crystal, symmetry, system, theory, remark, result, expt.
silicon phosphide (SiP), No. 166, -, vdW-DF-C09, -, V/N 20.2 Å³/atom, "SiP (Cmc21): volume 20.64 Å³/atom (293 K, diffraction)"
Al2FeTi4O, No. 164, -, HSE06, "doubtful: a missing or small moment may come from starting with too little spin, or none", maximum local spin moment 0.009 μ_B, -
Pd2AuBi4, R-3m, at 3 GPa, r2SCAN, -, V/N 24.3 Å³/atom, -
CdNa2Br4, No. 65, -, rSCAN, doubtful, directional harmonic mean hole mass ⟨1/mh*⟩⁻¹ 1.946 m₀, -